At the HSE06 level, tetragonal Ga1 Mo1 Ti4 in P4/mcc shows a ΔE_f of -0.01 eV per atom. According to PET-MAD-S 1.6 (machine-learned potential), monoclinic Al2 Cd1 O4 in P2₁/m (-2% equibiaxial strain in (001)) has a strain energy of 9.011 meV atom⁻¹ and an average in-plane stress (tensile positive) of -7.457 GPa. At the r2SCAN level, rhombohedral Ag1 In2 Zn1 in R3̄m (under biaxial strain of +2.4% in the (0001) plane, other dimensions fixed) shows an average nearest-neighbor distance of 2.931 Å, a shortest Ag–neighbor distance in the first coordination shell of 2.954 Å and a longest Ag bond length in the first coordination shell of 3.366 Å. At the PBEsol level, orthorhombic Cd2 Y1 in Cmcm shows a mean atomic volume of 23.0 Å³/atom. Experiment gives Cd2 Y1 (P-3m1) a volume of 24.09 Å³/atom (diffraction). At the PBEsol level, Ti5Si in R32 (at 5 GPa) shows an average DOS within approximately ±0.2 eV of the Fermi level of 0.918 states/eV per atom. According to PBEsol, tetragonal Mo3 Ni2 Ru3 in P4mm has a ΔE_f of 0.05 eV per atom. At the HSE06+D3 level, rhombohedral C1 S14 in R3̄m (under an applied pressure of 4 GPa) shows a calculated direct gap E_g,dir of 3.327 eV. According to r2SCAN, cubic Al1 Pt7 in Fm3̄m (remark: doubtful: the average over energy may be far from the value at the Fermi level itself, and can even change the other way) has an average DOS within approximately ±0.2 eV of the Fermi level of 1.023 states/eV per atom. At the rev-vdW-DF2 level, trigonal O6 Se2 Zr1 in P3̄m1 (-1.5% equibiaxial strain in (0001)) shows a mean atomic volume of 15.9 Å³/atom. According to HSE06, cubic Li1 O3 Ta1 in Pm3̄m has a ρ_calc of 6.488 g/cm3, an average nearest-neighbor distance of 2.124 Å, a unit-cell edge length a of 3.923 Å and a mean Li-site bond distance (CN = 12) of 2.774 Å. When Li1 O3 Ta1 (3m, R3c) is measured, the density is 7.45 g/cm³ (single crystal). At the PBEsol level, cubic In4 Sn1 Te4 in Pa3̄ shows a mean atomic volume of 33.3 Å³/atom. At the r²SCAN+rVV10 level, Mn3AlB4 in Pmmm (-1% biaxial strain in the (001) plane) shows an average DOS within approximately ±0.2 eV of the Fermi level of 0.542 states/eV per atom, a spin polarization near the Fermi level of -48.50 % and a largest local magnetic moment (spin contribution) of 2.367 Bohr magnetons. At the HSE06 level, rhombohedral C1 Mg1 N2 in R3̄m (uniaxial [0001] strain of -3%) (remark: doubtful) shows an electron band mass of 0.57 mₑ. At the r2SCAN level, La6AgAuO12 in C2/m (-4.5% biaxial strain in the (001) plane, other dimensions held) shows a strain energy of 76.62 meV atom⁻¹ and an average in-plane stress (tensile positive) of -19.20 GPa. According to PET-OMat-S (machine-learned potential), hexagonal Co1 Cu6 Pt1 in P6̄m2 (in the CoPtNi₆ lattice) has an elastic stiffness constant C44 of 52.92 GPa, an isotropic Poisson ratio (VRH) of 0.367, a speed of sound (longitudinal, polycrystalline) of 5.168 km/s, a transverse sound velocity v_t of the polycrystalline aggregate of 2.368 km/s and a Debye temperature (elastic) of 351.8 K. According to PBEsol, tetragonal Co1 Cr13 Ir2 in P4/mmm (remark: doubtful) has a calculated energy band gap of 0.00 eV. According to HSE06, trigonal Mg4 O8 Si1 Sn1 in P3m1 has a calculated direct gap E_g,dir of 4.843 eV and a median optical transition energy of 12.78 eV. At the SevenNet-0 (machine-learned potential) level, triclinic Al1 Ga1 In1 Sb3 in P1 (atomic ordering with P1 symmetry) shows an incompressibility of 35 GPa. According to r²SCAN+rVV10, tetragonal Ca3 In2 O6 in I4/mmm (in the Sr₃In₂O₆ lattice) has a median optical transition energy of 7.260 eV. According to HSE06+D3, orthorhombic Cl3 Lu1 in Pmmn has a mean atomic volume of 28.4 Å³/atom. According to LDA, cubic In6 O12 S1 Sr4 in I4̄3m (remark: doubtful: it includes the strain energy of another functional's geometry) has a ΔE_f of -2.04 eV per atom. At the PET-OMAD-S (machine-learned potential) level, orthorhombic C4 Ge2 Hf3 Pb3 in Pmm2 shows a lowest optical phonon frequency at Γ (imaginary shown as negative) of -43.68 1/cm. According to HSE06, tetragonal Ba2 N4 Ti1 Zr1 in P4mm (remark: doubtful) has an electron band mass of 0.34 mₑ. According to HSE06+D3(BJ), trigonal S2 Se5 Te1 Ti4 in P3m1 has a calculated energy band gap of 0.00 eV.